Calculations on rock-salt LaSe (Fm-3m) with r²SCAN+D3(BJ) yield a theoretical VBM–CBM gap of 0.00 eV. Experiment gives it a band gap of 0 eV (NaCl type, a metal, no gap).
Calculations on a neutral Se-on-Sn antisite (site 4 of 4) in Sn4GeSeTe4 (Cm) (30-atom cell) with hybrid DFT (HSE06) (remark: doubtful: the step to a band edge, which was taken from another method's bands, may not hold here) yield a theoretical electronic gap between occupied and empty levels of 0.000 eV.
Calculations on the Si_Ga defect (site 1 of 3) in Ga5Al2Sb7 (Imm2) (1 of 10 replaced) with DFT (r2SCAN) yield a cell length a of 4.375 Å, a cell parameter along the b axis of 30.46 Å, a c-axis lattice parameter of 6.131 Å, a ⟨d_NN⟩ (dopant site, 4-fold coordination) of 2.641 Å and a per-atom volume change ΔV/V_0 of 0.586 %.
With PBE+D3(BJ), we obtain for BeCl2 (P-3m1) a cell length a of 3.231 Å, a ρ of 2.556 g/cm³ and a mean NN distance of 2.248 Å. As measured, BeCl2 (phase not stated) has a density of 1.899 g/cm³ (298 K).
Calculations on Hf4CN3 (Pm-3m) with CHGNet 0.3.0 (machine-learned potential) yield an average volume per atom of 11.9 Å³/atom.
With DFT (r2SCAN), we obtain for a (10-10)-oriented surface of Sc2InN3 (P-3m1) (5.6 Å slab) a γ_surf of 3.02 J m⁻².
With DFT (PBE), we obtain for a (010)-oriented surface of WMoGe2Si2 (Cmmm) (4.0 Å slab) a mean NN distance of 2.562 Å, an extent of the slab's atomic coordinates along the surface normal of 2.711 Å and a shortest interatomic contact of 2.389 Å.
Calculations on a (110)-oriented surface of anatase HfO2 (7.1 Å slab) with DFT (PBE) yield a γ_surf of 1.74 J m⁻².
With PET-OMat-S (machine-learned potential), we obtain for 2H-GeC an average volume per atom of 12.2 Å³/atom.
With PET-OMat-S (machine-learned potential), we obtain for NdNi2Si2 (I4/mmm) an average volume per atom of 15.8 Å³/atom. In the lab, it shows a volume of 15.58 Å³/atom (diffraction).
Calculations on a (110)-oriented surface of rock-salt NaBr (Fm-3m) (12.6 Å slab) with PET-OMAD-S+D3(BJ) (machine-learned potential) yield a γ_surf of 0.50 J m⁻². As measured, NaBr (Fm-3m) has a surface energy of 0.178 J/m² ((001) face, extrapolated to 0 K, cleavage or contact angle).
With DFT (LDA), we obtain for a (010)-oriented surface of CdZnSe2 (Cm) (10.3 Å slab) a conduction band minimum below the vacuum level of 4.21 eV.